Compound	Space group	Theory	Shear elastic modulus [GPa]	Modulus of elasticity in tension [GPa]	measured
CaLaPd2In4	Amm2	DFT (r2SCAN)	30	78	-
rhombohedral Hf4BN3	R-3m, #166	r2SCAN+rVV10	167	409	-
cubic MoOsBe4	F-43m, #216	DFT (r2SCAN)	167	405	-
orthorhombic AgCuS	Pnma, #62	DFT (r2SCAN)	18	48	-
Ta2Ni7	C2/m	DFT (r2SCAN)	93	248	-
monoclinic Ti5O2	C2/c, #15	DFT (r2SCAN)	89	228	-
tetragonal SrMg12	I4/mmm, #139	DFT (r2SCAN)	25	60	-
monoclinic Sb2Te3	C2/m, #12	r2SCAN+D4	8	21	Sb2Te3 (R-3m): shear modulus = 18 GPa (polycrystal, 300 K, resonant ultrasound), Young's modulus = 45 GPa (polycrystal, 300 K, resonant ultrasound)
monoclinic RuPS	P21/c, #14	DFT (r2SCAN)	129	315	-
orthorhombic Os5Pt	Cmmm, #65	DFT (r2SCAN)	242	603	-
orthorhombic GeF2	P212121, #19	DFT (r2SCAN)	7	17	-
orthorhombic LiSrBS3	Pnma, #62	DFT (r2SCAN)	21	54	-
orthorhombic WNi3	Pmmn, #59	DFT (r2SCAN)	106	282	-
CsRe(PO4)2	P-3	DFT (r2SCAN)	25	59	-
tetragonal BaPdGe3	I4mm, #107	DFT (r2SCAN)	38	98	-
rhombohedral In6WO12	R-3, #148	DFT (PBEsol)	65	171	-
orthorhombic Ta3Mo	Immm, #71	DFT (r2SCAN)	73	197	-
ScIn2S4	R-3m	r2SCAN+rVV10	10	27	-
rhombohedral GdCo12B6	R-3m, #166	DFT (r2SCAN)	120	303	-
monoclinic Y4C5	P2/m, #10	DFT (r2SCAN)	60	151	-
monoclinic Ni7CrTa16O48	C2/m, #12	r2SCAN+U	96	248	-
orthorhombic YNiC2	Amm2, #38	DFT (r2SCAN)	104	259	-
InV3O9	C2/c	DFT (r2SCAN)	21	52	-
cubic Ni4TiGeO8	F-43m, #216	DFT (r2SCAN)	78	209	-